DFT results

ZnGa$_{2}$SiN$_{4}$ [Cmc2$_{1}$]
functional: DFT (r2SCAN)
volume: 10.8 Å³ per atom

CuSc$_{2}$O$_{3}$(TeO$_{3}$) [P-1]
functional: r2SCAN+rVV10
volume: 13.1 Å³ per atom

Ca2Fe2As3P [Pm]
functional: DFT (r2SCAN)
volume: 19.6 Å³ per atom

Co$_{3}$TiS$_{5}$ [Cm]
functional: r2SCAN+rVV10
volume: 18.2 Å³ per atom

BeSnAsP [Cc]
functional: DFT (r2SCAN)
volume: 21.0 Å³ per atom

Mg$_{2}$TiO$_{4}$ [P-3]
functional: DFT (r2SCAN)
volume: 11.6 Å³ per atom

WBC [Pnma]
functional: DFT (r2SCAN)
volume: 8.9 Å³ per atom

AgGaS$_{2}$ [R-3m]
functional: DFT (PBEsol)
volume: 17.1 Å³ per atom
expt.: AgGaS2 (I-42d): volume = 21.30 Å³/atom (diffraction)

ScTaO$_{3}$S [C2/m]
functional: r2SCAN+rVV10
volume: 13.5 Å³ per atom

MoRu$_{3}$P$_{2}$ [Pmc2$_{1}$]
functional: DFT (r2SCAN)
volume: 13.3 Å³ per atom

LiHoCdP2 [P2/m]
functional: DFT (r2SCAN)
volume: 20.1 Å³ per atom

Mg$_{3}$Mn$_{2}$N$_{4}$ [C2/c]
functional: DFT (r2SCAN)
volume: 10.8 Å³ per atom

Ga$_{2}$TaO$_{3}$ [P2$_{1}$/c]
functional: DFT (r2SCAN)
volume: 13.5 Å³ per atom

Al$_{2}$TiS$_{4}$ [Fd-3m]
functional: r2SCAN+rVV10
volume: 18.9 Å³ per atom

Sr$_{2}$MgAlN$_{3}$ [P2$_{1}$/c]
functional: DFT (r2SCAN)
volume: 14.9 Å³ per atom

FePd$_{2}$Ge$_{3}$ [Pnma]
functional: DFT (r2SCAN)
volume: 15.3 Å³ per atom

NiB$_{2}$O$_{4}$ [C2/c]
functional: r2SCAN+U
volume: 7.7 Å³ per atom

SnCl2 [Fm-3m]
functional: DFT (r2SCAN)
volume: 27.5 Å³ per atom
expt.: SnCl2 (Pnma): volume = 26.49 Å³/atom (diffraction)

Mg3MoN4 [P2/c]
functional: DFT (r2SCAN)
volume: 10.2 Å³ per atom

andalusite (Al$_{2}$SiO$_{5}$)
functional: hybrid DFT (HSE06)
volume: 10.7 Å³ per atom
expt.: volume = 10.70 Å³/atom (298 K, diffraction)

Zn$_{4}$SnP$_{4}$ [P4$_{2}$/nmc], no spin
functional: r2SCAN+rVV10
volume: 19.9 Å³ per atom

TiMn2GaC2 [P63/mmc]
functional: DFT (r2SCAN)
volume: 11.0 Å³ per atom

Ga$_{3}$Se$_{4}$ [Pnma]
functional: r2SCAN+rVV10
volume: 25.5 Å³ per atom

Li2FeF4 [Pbam]
functional: r2SCAN+U
volume: 10.7 Å³ per atom